Calculated properties

| Formula | Space group | expt. | Method | Result |
|---|---|---|---|---|
| CdH5K2Rb | I4/mcm | - | hybrid DFT (HSE06) | calculated lowest direct bandgap 4.38 eV; calculated band gap in the presence of spin-orbit coupling 4.32 eV |
| BaNa2O14Si4Ti2 | Ima2 | volume 12.68 Å³/atom (diffraction) | DFT (r2SCAN) | volume per atom 13 Å^3/atom |
| Cr2Pd9Sb | P4/mmm | - | DFT (r2SCAN) | magnetization M 0.0 μB/atom |
| RbMoH2Cl8 | P-1 | - | r²SCAN+U+rVV10 | Bader partial charge averaged over Rb sites 0.90 e; Bader partial charge averaged over Mo sites 2.18 e; Bader partial charge averaged over H sites 0.37 e; Bader partial charge averaged over Cl sites -0.48 e |
| Sb3Sc3Zr2 | P63/mcm | - | DFT (r2SCAN) | mean Sc Bader volume 14.6 Å^3; mean Zr Bader volume 17.3 Å^3; mean Sb Bader volume 34.8 Å^3 |
| Al2Mg2Te5 | P-3m1 | - | r²SCAN+rVV10 | first-neighbor distance r(Al–Te) 2.52 Å; first-neighbor distance r(Mg–Te) 2.87 Å |
| Pd8SSn2 | Immm | - | DFT (r2SCAN) | S 3p orbital occupancy per atom 4.3; EF-referenced center of mass of the occupied S 3p partial DOS -6.07 eV |
| AgF8Zn3 | Cm | - | r²SCAN shifted to the HSE06 gap | index of refraction for b-polarized light (589 nm) 1.60; refractive index n for 589 nm light polarised at 36° to the c axis 1.65; refractive index at 589 nm in a direction 43° from the a axis 1.94 |
| MgNbSc2 | P4/mmm | - | DFT (r2SCAN) | size of the Mg NMR quadrupolar coupling CQ 6.67 MHz; highest Mg NQR frequency 2.00 MHz; Nb-site Vzz 1.76 ×10²¹ V/m²; asymmetry parameter of the electric field gradient at Nb 0.00; size of the Nb NMR quadrupolar coupling CQ 13.6 MHz; highest Nb NQR frequency 2.27 MHz |
| Mn2NbTi | P4/mmm | - | DFT (r2SCAN) | heat of formation -0.1 eV atom⁻¹ |
| CoIr3 | C2/m | - | DFT (r2SCAN) | calculated band gap in the presence of spin-orbit coupling 0.00 eV |
| La6P2S3Si | C2/m | - | r²SCAN+rVV10 | wavelength of the dip in R(λ) 610 nm; reflectivity at the dip wavelength 21 % |
| HO5Rb5Si | C2/m | - | DFT (r2SCAN) | modulus of elasticity in shear 14.3 GPa; Young's modulus (Y) 37.5 GPa; Poisson's ratio σ 0.31; mass per unit volume 3.90 g/cm³; bulk modulus 32.4 GPa; universal anisotropy factor AU 0.34 |
| Li2Ga3SbO8 | R-3m | - | DFT (r2SCAN) | Ga 4s orbital occupancy per atom 0.5; occupied Ga 4s band center relative to the valence band maximum -5.04 eV; Ga 4p orbital occupancy per atom 0.7; occupied Ga 4p band center relative to the valence band maximum -3.03 eV; Sb 5s orbital occupancy per atom 0.7; occupied Sb 5s band center relative to the valence band maximum -7.40 eV |
| Sr3TaO6 | P21/c | - | DFT (r2SCAN) | partial DOS of Sr 4d states at EF per eV and Sr atom 0.036; partial DOS of Ta 5d states at EF per eV and Ta atom 0.013; partial DOS of O 2p states at EF per eV and O atom 0.55 |
| AuNb2Ti | P4/mmm | - | DFT (r2SCAN) | size of the Nb NMR quadrupolar coupling CQ 23.0 MHz; highest Nb NQR frequency 3.79 MHz |
| Cr3S4 | Fd-3m | - | DFT (r2SCAN) | unscreened intraband plasma energy 1.91 eV; energy of the lowest plasmon mode 20.43 eV; solar absorptivity of the opaque material 68 %; luminous transmittance of a 10 nm thick film 52 %; interband ε2 averaged over 800–2500 nm 4.5 |
| MnFe6P4 | P-6m2 | - | DFT (r2SCAN) | ε2^inter(3 eV) 13; ε2^inter(5 eV) 9.9 |
| Cl6Cs2PbSr | Fm-3m | - | r²SCAN+rVV10 | heat of formation -2.2 eV atom⁻¹ |
| LaMg3Pd2 | C2/m | - | DFT (r2SCAN) | ε2^inter(0.5 eV) 111; ε2^inter(0.75 eV) 68; ε2^inter(1 eV) 46; ε2^inter(1.25 eV) 30; ε2^inter(1.5 eV) 19; ε2^inter(2 eV) 11 |
| As2Ca3Rh2 | Pbcm | - | DFT (r2SCAN) | first-neighbor distance r(Rh–As) 2.49 Å; first-neighbor distance r(Ca–Rh) 2.91 Å; first-neighbor distance r(Ca–As) 2.97 Å |
| CuInIrNb | F-43m | - | DFT (r2SCAN) | n-type DOS effective mass 2.6 m0; effective density of states at the conduction band edge at 300 K 1e+20 cm⁻³; splitting between the lowest and second-lowest conduction bands 0.07 eV; effective mass (holes) 1.1 m0; valence band DOS mass 4.7 m0; valence band effective density of states Nv at 300 K 2.5e+20 cm⁻³ |
| C13H8BrI2NO | P-1 | - | r²SCAN+rVV10 shifted to the HSE06 gap | refractive index at 589 nm in a direction 34° from the a axis 1.67; principal refractive index at 589 nm (30° from b) 2.11; refractive index n for 589 nm light polarised at 34° to the c axis 2.59 |
| CrMn8Nb3 | Cm | - | DFT (r2SCAN) | Cr-site Vzz -0.78 ×10²¹ V/m²; asymmetry parameter of the electric field gradient at Cr 0.45; size of the Cr NMR quadrupolar coupling CQ 2.83 MHz; highest Cr NQR frequency 1.46 MHz |